formula & symmetry & functional & rigidity modulus [GPa] & E [GPa] & Poisson's ratio (μ) & crystallographic density D$_x$ [g cm⁻³] & inverse volume compressibility [GPa] & universal elastic anisotropy index & measured \\
\hline
Y2Pt9Sn & P4/mmm & r²SCAN & 71.5 & 191 & 0.34 & 16.8 & 197 & 0.34 & - \\
Pd$_5$SiSn & P4/mmm & r²SCAN & 66.2 & 176 & 0.33 & 10.3 & 172 & 0.47 & - \\
C$_3$Hf$_4$N & R-3m & r²SCAN & 201 & 476 & 0.19 & 12.9 & 252 & 0.00 & - \\
S$_2$TeY$_4$ & R-3m & r2SCAN+rVV10 & 41.1 & 104 & 0.27 & 5.11 & 73.5 & 1.0 & - \\
In$_2$Mg$_7$Ni$_2$ & Immm & r²SCAN & 29.4 & 75.2 & 0.28 & 4.06 & 55.9 & 0.82 & - \\
S$_3$Y$_2$ & P2$_1$/m & r²SCAN & 33.0 & 86.4 & 0.31 & 3.91 & 75.3 & 0.61 & S3Y2 (δ, P21/m): density 3.87 g/cm³ \\
pyrite-type SiP2 & Pa-3 & r²SCAN & 89.1 & 214 & 0.20 & 3.19 & 120 & 0.16 & SiP2 (phase not stated): bulk modulus 128.4 GPa (298 K) \\
As$_3$PS$_3$Sc$_8$ & R-3m & r²SCAN & 59.5 & 146 & 0.22 & 3.94 & 87.6 & 0.35 & - \\
GaPt$_3$ & P4/mbm & r²SCAN & 70.1 & 191 & 0.36 & 18.2 & 234 & 0.27 & - \\
LaRhTe & P3m1 & r²SCAN & 14.5 & 41.4 & 0.43 & 8.31 & 89.3 & 27 & - \\
Ca$_2$P$_3$Pt$_7$V & I-4m2 & r²SCAN & 57.2 & 154 & 0.35 & 12.1 & 165 & 0.20 & - \\
B$_2$BaRh$_3$ & P6/mmm & r²SCAN & 97.2 & 248 & 0.28 & 9.19 & 186 & 0.23 & - \\
Sr2Rh3 & Cmce & r²SCAN & 27.9 & 74.8 & 0.34 & 7.16 & 75.4 & 0.47 & - \\
zircon LuO$_4$V & - & r²SCAN & 58.1 & 154 & 0.33 & 6.29 & 149 & 1.8 & density 6.23 g/cm³ (zircon type), bulk modulus 147 GPa (powder, high-pressure X-ray diffraction in methanol-ethanol) \\
Al$_7$La$_3$Zn$_2$ & R-3m & r²SCAN & 57.1 & 137 & 0.20 & 4.94 & 76.4 & 0.09 & - \\
MnO$_8$P$_2$Zn$_2$ & P2$_1$/c & r2SCAN+U & 29.9 & 79.5 & 0.33 & 3.79 & 71.8 & 0.82 & - \\